DFT results

With optB86b-vdW, we obtain for InGaBi2 (R3m, no. 160) (constrained to the InGaSb2 lattice) a DOS within ~0.2 eV of E_F of 0.084 states/eV per atom.
With r²SCAN, we obtain for Pt3Si7 (Im-3m, no. 229) a DOS within ~0.4 eV of E_F of 0.270 states/eV per atom.
With DFT-LDA, we obtain for In3AlN4 (Pm, no. 6) (+2% [100] uniaxial strain, lateral dimensions fixed) (remark: doubtful: the gap is so narrow that the bands may be inverted) an electron band mass of 0.06 m_0.
Calculations on SiC (P63/mmc, no. 194) with GGA-PBEsol yield an average volume per atom of 8.3 A^3/atom. When SiC (R3m) is measured, the volume is 10.36 Å³/atom (diffraction).
Calculations on Sn3Zr3C4Ge2 (P3m1) with rev-vdW-DF2 yield a formation energy per atom of 0.20 eV atom⁻¹.
Calculations on FeCo2 (R3m, no. 160) (+3% equibiaxial strain in (10-10), other strain components zero) with vdW-DF2 yield a DOS within ~0.2 eV of E_F of 1.032 states/eV per atom, a near-E_F spin polarization of -60.62 % and a highest spin magnetic moment among all atomic sites of 2.778 μ_B.
With GGA-PBE, we obtain for a 2D slab of MoTe2 (isotropic in-plane strain of +3.6%) an ionization energy of 5.07 eV.
With r²SCAN, we obtain for Bi2Mn2O7 (C2/m, no. 12) a calculated band gap on the k-point mesh, which may exceed the true gap (0 if below 0.1 eV) of 0.00 eV.
Calculations on Bi3SbTe6 (Pm, no. 6) with PBE+rVV10L yield a calculated lowest direct band-gap energy E_dir of 0.150 eV.
Calculations on GeSi3 (R3m, no. 160) ((0001) in-plane biaxial strain of -3%) with GGA-PBE yield a lattice constant a of 3.802 angstrom, a cell parameter along the c axis of 19.44 angstrom, a ρ_calc of 3.212 g/cm^3, an average nearest-neighbour interatomic distance of 2.352 angstrom, a shortest center-to-vertex distance in the Ge coordination polyhedron of 2.365 angstrom and a largest Ge–ligand distance in the first coordination shell of 2.424 angstrom.
Calculations on L12 TaIr3 (Pm-3m) with r²SCAN yield a DOS within ~0.2 eV of E_F of 0.309 states/eV per atom and a mean magnitude of the group velocity on the Fermi surface of 6.641 10⁵ m/s.
With MACE-MPA-0 (machine-learned potential), we obtain for Pb5STe4 (I4/mmm, no. 139) an average volume per atom of 33.9 A^3/atom.
Calculations on zincblende GaN with r²SCAN yield a Poisson's ratio from the Hill-averaged bulk and shear moduli of 0.260, a Vickers hardness H_V from an empirical formula of 17.15 GPa, a polycrystalline longitudinal sound velocity of 7.588 km/s, an isotropic aggregate V_S of 4.319 km/s and a Debye temperature (elastic) of 634.8 K. Experimentally, GaN (F-43m) has a Knoop hardness of 1830 kgf/mm² (zincblende). Experimentally, GaN (P63mc) has a Poisson's ratio of 0.18 (single crystal, 298 K), a longitudinal speed of sound of 7.8 km/s (from the single-crystal elastic constants), a transverse speed of sound of 4.44 km/s (from the single-crystal elastic constants) and a Debye temperature of 600 K (298 K).
With GGA-PBE, we obtain for Li2SrNb2O7 (I4/mmm, no. 139) a lattice constant a of 3.979 angstrom, a cell parameter along the c axis of 18.35 angstrom, a ρ_calc of 4.564 g/cm^3, an average nearest-neighbour interatomic distance of 2.046 angstrom, a shortest center-to-vertex distance in the Nb coordination polyhedron of 1.881 angstrom and a largest Nb–ligand distance in the first coordination shell of 2.111 angstrom. Experiment gives Li2SrNb2O7 (I4/mmm) a = 3.958, c = 18.011 Å (diffraction).
With GGA-PBEsol, we obtain for neighborite (NaMgF3) ((001) in-plane biaxial strain of +0.75%) a strain energy per atom of 0.565 meV per atom and an average in-plane stress (tensile positive) of 1.055 GPa.
With GGA-PBE, we obtain for WMoS4 (P-6m2, no. 187) ((0001) in-plane biaxial strain of +1.5%) (remark: doubtful: it includes the strain energy of another functional's geometry) a strain energy per atom of -4.164 meV per atom.